{"formula": "SnAlTa6", "sg": "Pm-3, no. 200", "xc": "PBEsol", "formation enthalpy [eV atom⁻¹]": -0.09}
{"formula": "In5SbTe4", "sg": "I4/mmm", "xc": "r2SCAN+rVV10", "net magnetization [μ_B/atom]": 0.00}
{"formula": "Ru4AgLaO12", "sg": "C2/m, no. 12", "xc": "r²SCAN", "formation enthalpy [eV atom⁻¹]": -1.40}
{"formula": "Cu2Te", "sg": "P-3m1, no. 164", "xc": "r2SCAN+D4", "crystallographic density Dx [g/cm³]": 8.07, "energy relative to competing phases [meV atom⁻¹]": 316, "density of states at the Fermi level [per eV per atom]": 0.43, "expt.": "Cu2Te (hexagonal, P6/mmm): density 7.27 g/cm³"}
{"formula": "Na3LaN", "sg": "P4/mmm", "xc": "r²SCAN", "V/N [Å³ per atom]": 29.6}
{"formula": "CrSrF4", "sg": "I4/mcm, no. 140", "xc": "r2SCAN+U", "crystallographic density Dx [g/cm³]": 4.07, "energy relative to competing phases [meV atom⁻¹]": -6, "expt.": "CrSrF4 (I-4c2): density 4.11 g/cm³ (direct density measurement)"}
{"formula": "LiNbO3-type ZnGeO3", "sg": "R3c", "case": "temperature: 300, bands: hse06, carriers: electrons, doping: 19", "xc": "phonons at Γ and the response to a field (r2SCAN)", "static dielectric constant used in AMSET": 17.9, "effective polar phonon frequency in energy units [meV]": 71}
{"formula": "AlF3", "sg": "Fd-3m", "xc": "r²SCAN", "V/N [Å³ per atom]": 14.0, "expt.": "AlF3 (R-3c): volume 10.92 Å³/atom (diffraction)"}
{"formula": "LiMg2InSb4", "sg": "Pc", "xc": "HSE06", "computed band gap [eV]": 0.84}
{"formula": "Mo7WHf8Li16O48", "sg": "P1, no. 1", "xc": "r2SCAN+U with the gap of HSE06, with independent particles", "imaginary part of the film's refractive index at 248 nm": 0.31, "film refractive index at 248 nm": 2.79}
{"formula": "ScYN2", "sg": "R-3m, no. 166", "xc": "Meep, on r2SCAN with the gap of HSE06", "wire grid polariser extinction ratio (ER) at 193 nm [dB]": 37.8, "wire-grid pass-axis transmission (193 nm) [%]": 21}
{"formula": "Mg3PdO6H6Cl2", "sg": "C2/m, no. 12", "xc": "HSE06", "computed band gap [eV]": 3.58}
{"formula": "LaAuPb", "sg": "F-43m", "xc": "r2SCANh", "V/N [Å³ per atom]": 29.0}
{"formula": "ZnAs2Cl2", "sg": "R-3m, no. 166", "xc": "r2SCAN with the gap of HSE06, with independent particles", "imaginary part of the film's refractive index at 193 nm": 1.39, "film refractive index at 193 nm": 2.10}
{"formula": "KNa2PO4", "sg": "P21/c", "xc": "HSE06", "computed smallest direct gap [eV]": 6.13}
{"formula": "IrRh6RuV", "sg": "Cmmm, no. 65", "xc": "r²SCAN", "crystallographic density Dx [g/cm³]": 13.01, "energy relative to competing phases [meV atom⁻¹]": -1, "cohesive energy [eV atom⁻¹]": 5.85, "density of states at the Fermi level [per eV per atom]": 0.78}
{"formula": "HfPb2O4", "sg": "Pbam, no. 55", "xc": "B3LYP", "net magnetization [μ_B/atom]": 0.00}
{"formula": "Ga10Zn2SiAs2Te13", "sg": "P1, no. 1", "xc": "DD-r2SCANH with spin-orbit coupling", "computed band gap [eV]": 1.39}
{"formula": "CuNi4O5", "sg": "P-1", "xc": "r2SCAN+U+rVV10", "bulk elastic modulus [GPa]": 211}
{"formula": "Pb4SrSe5", "sg": "I4/mmm, no. 139", "case": "temperature: 600, bands: hse06, carriers: electrons, doping: 19", "xc": "strained cells' stresses (r2SCAN+rVV10)", "P-wave modulus (AMSET input) [GPa]": 92}
{"formula": "CaNi2PdO6", "sg": "Cmmm", "xc": "r2SCAN+U", "bulk elastic modulus [GPa]": 138}
{"formula": "HgCd2ZnSb4", "sg": "Pc", "xc": "phonons at Γ and the response to a field (r2SCAN)", "static dielectric constant used in AMSET": 36.5, "effective polar phonon frequency in energy units [meV]": 8}
{"formula": "ZnMg3O4", "sg": "Pm-3m, no. 221", "case": "temperature: 300, grain: 20", "xc": "r²SCAN", "c-axis lattice thermal conductivity at 300 K from the Boltzmann transport equation with r2SCAN [W/(m·K)]": 23.00}
{"formula": "(112)-oriented CuAl2-type Sn2Fe surface", "xc": "r²SCAN", "electron work function [eV]": 4.22}